Crystal & Space group & Method & Modulus of rigidity (G) [GPa] & Young's modulus of elasticity [GPa] & measured \\
\hline
TlAlTeO6 & P321 & r²SCAN & 73 & 192 & - \\
Hf3Hg2N2 & R-3m, no. 166 & r²SCAN & 66 & 175 & - \\
LiMnO9P3 & P212121, no. 19 & r²SCAN & 39 & 100 & - \\
MgTiO3 & Ibca & r²SCAN & 89 & 229 & - \\
GeNi2Zn3 & Fd-3m, no. 227 & r²SCAN & 54 & 143 & - \\
Ge8Si7Sn15TcTe & P1, no. 1 & r²SCAN & 31 & 80 & - \\
O7Sn3Sr & P-1, no. 2 & r²SCAN & 56 & 149 & - \\
YZrAsS & P4/nmm & r²SCAN & 53 & 137 & - \\
BeCuGaS4Zn & P2221, no. 17 & r2SCAN+rVV10 & 44 & 114 & - \\
AlCo2Pa & Fm-3m, no. 225 & r²SCAN & 58 & 154 & - \\
V8O15 & P-1 & r²SCAN & 96 & 249 & - \\
AlMg4O16Ti7 & P-1, no. 2 & r2SCAN+U & 69 & 183 & - \\
epsilon-Cu3Sn & Pmmn, no. 59 & r2SCAN+rVV10 & 48 & 128 & shear modulus = 46.7 GPa (ultrasonic pulse-echo), Young's modulus = 123.2 GPa (ultrasonic pulse-echo) \\
Sc2ZrN3 & I4/mmm & r²SCAN & 177 & 423 & - \\
LuOs2Ta & Fm-3m, no. 225 & r2SCAN+rVV10 & 120 & 308 & - \\
Be4Se5Zn & P21, no. 4 & r2SCAN+rVV10 & 49 & 122 & - \\